Calculated properties

When Al4N3P (space group No. 215) is calculated with hybrid DFT (HSE06), the theoretical minimum vertical band gap is 0.729 eV.
We ran PET-OMat-S (machine-learned potential) on zinc metasilicate ilmenite and found that its volume is 9 Å³/atom. When ZnSiO3 (C2/c) is measured, the volume is 11.05 Å³/atom (diffraction).
When YAgAu2 (space group I4/mmm) is calculated with hybrid DFT (HSE06), the theoretical bandgap is 0.0 eV.
We ran PET-MAD-S 1.6 (machine-learned potential) on KNa2Sb (space group No. 160) and found that its wavenumber of the lowest-lying optical phonon at the Brillouin zone centre (negative if imaginary) is 65.66 1/cm.